Compound & Space group & System & Theory & Remark & Result & experimental value \\
\hline
monoclinic Ca$_2$Bi$_2$O$_7$ & C2/m & - & r2SCAN & - & mean electron effective mass 0.43 m_e & - \\
cubic TaTi$_3$C$_4$ & Pm$\bar{3}$m & - & PET-MAD-S 1.6 (machine-learned potential) & - & formation energy -1.0 eV/atom & - \\
Pt5PdTe12 & C2/m & - & r2SCAN-L & doubtful: it includes the strain energy of another functional's geometry & formation energy -0.4 eV/atom & - \\
hexagonal ZrAgAl & P$\bar{6}$2m & - & N12 & - & density of states within about 0.2 eV of the Fermi level 0.413 states/eV per atom & - \\
Cr3Te2Se2 & C2/m & - & HSE06 & - & formation energy -0.7 eV/atom & - \\
tetragonal TiTe$_3$ & P4/mmm & - & PBEsol+DMFT & - & largest lasting moment of a d shell in the paramagnet 1.888 μB; largest instantaneous moment of a d shell 2.139 μB; mass enhancement of the quasiparticles 5.178 & - \\
rhombohedral Hf$_2$Ti$_3$Fe & R$\bar{3}$m & - & PBEsol & - & formation energy -0.1 eV/atom & - \\
A15 V$_3$Pt & - & under an applied pressure of 1.5 GPa & PBEsol & - & calculated band gap 0.0 eV & V3Pt (Pm-3n) at ambient pressure: band gap 0 eV (a metal, no gap) \\
rhombohedral Ti$_5$Ga$_2$N$_3$ & R$\bar{3}$m & under an applied pressure of 6 GPa & r2SCAN & - & change in volume -3.007 % & - \\
IrInS4 & P2/m & - & PBEsol & doubtful: the gap is so narrow that the bands may be inverted & mean electron effective mass 0.35 m_e & - \\
tetragonal Ag$_2$CuIn$_2$ & I4/mmm & - & LAK & - & density of states within about 0.2 eV of the Fermi level 0.333 states/eV per atom & - \\
tetragonal BeSc$_2$SiN$_4$ & I$\bar{4}$2m & - & HSE06 & - & calculated smallest direct gap 4.100 eV; shear modulus (Hill average) 53.31 GPa; Young's modulus (Hill average) 144.7 GPa; elastic constant C11 211.4 GPa; elastic constant C12 143.6 GPa; elastic constant C13 137.2 GPa & - \\